Q: What does DD-PBE0 give for HHfITe [R3m] (+2.25% shear strain between [1-100] and [0001])?
A: The theoretical energy band gap is 1.96 eV.

Q: What does HSE06@PBE give for Ba₂HfO₄ [I4/mmm] (+0.5% biaxial strain in the (110) plane)?
A: The theoretical energy band gap is 4.98 eV.

Task: estimate the HSEsol result for HgMgS₂ [P3m1].
Answer: theoretical energy band gap 1.69 eV

Task: estimate the GW (G₀W₀@r2SCAN) result for As₇Ga₆In [R3m].
Answer: theoretical energy band gap 1.13 eV

Task: estimate the vdW-DF-cx result for Cd₅S₂SeTe₂ [I4mm] (at 2 GPa).
Answer: theoretical energy band gap 0.00 eV

Q: What does HLE16 give for CdO₄PbZn [P2/m]?
A: The theoretical energy band gap is 0.98 eV.

Q: What does r2SCAN give for Br₄Cl₂RuTl₂ [C2/m] (remark: doubtful: the gap is so narrow that the bands may be crossed or inverted)?
A: The theoretical energy band gap is 0.04 eV.

Q: What does r2SCAN give for BaGePt [P2₁3] (-3% biaxial strain in the (001) plane)?
A: The theoretical energy band gap is 0.00 eV.

Q: What does HSE06 give for Cl₄CsK₂Tl [P2/m] (+1.5% biaxial strain in the (010) plane, other dimensions held)?
A: The theoretical energy band gap is 4.94 eV.

Task: estimate the HSE06 result for Tl₆Zr [Fm3̄m] (on the lattice of ZrIn6).
Answer: theoretical energy band gap 0.00 eV

Q: What does GFN1-xTB (tight binding) give for NbS₄Se₄W₃ [Imm2] (+3% uniaxial strain along [001])?
A: The theoretical energy band gap is 0.00 eV.

Q: What does LDA give for PuRu [Pm-3m] (+1.6% uniaxial strain along [110]) (remark: doubtful)?
A: The theoretical energy band gap is 0.00 eV.

Q: What does LAK give for rutile-type ruthenium dioxide?
A: The theoretical energy band gap is 0.00 eV.
In experiments on RuO2 (P42/mnm), the band gap is 0 eV (rutile, metallic, no gap).

Task: estimate the GW (G₀W₀@r2SCAN) result for Bi₂O₆Sr [P3̄1m] (+3% uniaxial strain along [11-20], other dimensions held).
Answer: theoretical energy band gap 2.61 eV
In the lab, unstrained Bi2O6Sr (P-31m) shows an optical gap of 1.93 eV (diffuse reflectance).

Q: What does HSE06@PBE give for Co2Si-type distrontium germanide (on the lattice of Sr2Si)?
A: The theoretical energy band gap is 0.85 eV.

Q: What does HSE06+D3(BJ) give for Hf₃Te₂ [I4/mmm] (+1.5% uniaxial strain along [100])?
A: The theoretical energy band gap is 0.00 eV.

Task: estimate the N12-SX result for AuS (gold monosulfide) [C2/m].
Answer: theoretical energy band gap 1.19 eV

Task: estimate the HISS result for Hf₄N₃ [C2/m].
Answer: theoretical energy band gap 0.00 eV

Task: estimate the optB88-vdW result for FeV2S6 [C2/m].
Answer: theoretical energy band gap 0.00 eV

Q: What does LAK give for BaSrNb4O12 [P2/m]?
A: The theoretical energy band gap is 3.21 eV.
As measured, Ba0.5Sr0.5Nb2O6 (alloy, P4bm) has a band gap of 3.4 eV (indirect, with tail to 2.6 eV, photoelectrolysis quantum efficiency).

Task: estimate the SOGGA11-X result for Sb₂O₃ (antimony trioxide) [P6₃mc] (at 4 GPa).
Answer: theoretical energy band gap 3.12 eV
Experiment gives Sb2O3 (phase not stated) at ambient pressure a band gap of 4.2 eV.

Task: estimate the HSE06 result for MgTiO₃ (magnesium titanate) [R3̄c].
Answer: theoretical energy band gap 4.00 eV
In experiments on MgTiO3 (geikielite, R-3), the band gap is 3.7 eV.

Q: What does PBEsol give for parkerite-type Bi₂Pd₃Se₂ (+0.75% uniaxial strain along [001])?
A: The theoretical energy band gap is 0.00 eV.
When unstrained Bi2Pd3Se2 (C2/m) is measured, the band gap is 0 eV (a metal, no gap).

Task: estimate the HSE06+D3 result for SiSe₂ (silicon diselenide) [P3̄m1].
Answer: theoretical energy band gap 1.13 eV
When SiSe2 (phase not stated) is measured, the band gap is 2.4 eV.

Task: estimate the HSE06 result for Br₆MgMn [P312].
Answer: theoretical energy band gap 0.58 eV

Q: What does HSE06 give for Ag₅Au₇O₁₆Sb₄ [P2]?
A: The theoretical energy band gap is 0.00 eV.

Q: What does evGW0@r2SCAN give for AlGaSSe₂ [Cc]?
A: The theoretical energy band gap is 3.51 eV.

Task: estimate the TASK result for NbMoSe4 [P-3m1] (-3% uniaxial strain along [11-20]).
Answer: theoretical energy band gap 0.00 eV

Q: What does HSE06 give for Sc4NbP5 [Immm]?
A: The theoretical energy band gap is 0.00 eV.

Q: What does DSH give for Al₄GaP₅ [I4̄m2]?
A: The theoretical energy band gap is 2.50 eV.

Task: estimate the HLE16 result for Cu₂S₂Se₂SnZn [P1].
Answer: theoretical energy band gap 0.82 eV

Q: What does HSE06+D3 give for ClFO₂ [Cc]?
A: The theoretical energy band gap is 5.85 eV.